Computed values

1. Hg₂SeS (space group P4̄m2, tetragonal): r²SCAN+rVV10 ΔEf -0.2 eV/atom
2. Ru5Si3 (space group Pbam): r2SCAN ΔEf -0.5 eV/atom
3. Er₂ZnGe₄ (113) surface (space group Amm2, orthorhombic): r²SCAN+rVV10 specific surface energy 0.9 J/m2
4. LaVN₃ (space group P2₁/c, monoclinic), temperature: 900, bands: hse06, carriers: electrons, doping: 19: strained cells' stresses (r²SCAN) longitudinal modulus used as AMSET input 155 GPa
5. Cd₂BeTe₃ (space group Cc, monoclinic): r²SCAN+rVV10 largest eigenvalue of κ_lat (r2SCAN, phonon BTE, T = 300 K) 4.47 W/m-K
6. alpha-Ta2C (space group P-3m1): r²SCAN+D4 volume 14 A^3/atom [expt.: volume 13.77 Å³/atom (293 K, diffraction)]
7. MnCo₅Ga₄ (105) surface (space group P4/mmm, tetragonal): r2SCAN specific surface energy 1.8 J/m2
8. Sc3Rh4Hg (space group R-3m), (0001) surface: r2SCAN work function 4.2 eV
9. TlBiS₂ (space group R3̄m, rhombohedral): r2SCAN magnetic moment 0.0 μB per atom
10. TeO3 (space group R-3c): the Bethe-Salpeter equation (on r²SCAN's bands) BSE-calculated electron–hole binding energy of the lowest-lying spin-singlet exciton 0.317 eV, singlet–triplet energy gap ΔEST 124.0 meV, splitting between the lowest singlet and the first non-dark singlet 186 meV
11. Cs₄MgI₆ (space group Im3̄m, cubic): HSE06 calculated band gap 4.4 eV
12. NaSbS₂ (100) surface (space group C2/m, monoclinic): r²SCAN+rVV10 specific surface energy 0.3 J/m2
13. Zr₃NbC₄ (space group R3̄m, rhombohedral): isotropic Eliashberg theory in r²SCAN r2SCAN-based isotropic Migdal–Eliashberg critical temperature corrected for spin-orbit interaction where applicable 5.0 K
14. SrBiFeTiO₆ (space group R3, rhombohedral): r²SCAN+U ΔEf -2.5 eV/atom
15. TbNiIn₂ (010) surface (space group Cmcm, orthorhombic), no spin: r²SCAN+rVV10 specific surface energy 1.3 J/m2
16. Hf₂Si (321) surface (space group I4/mcm, tetragonal): r2SCAN specific surface energy 2.5 J/m2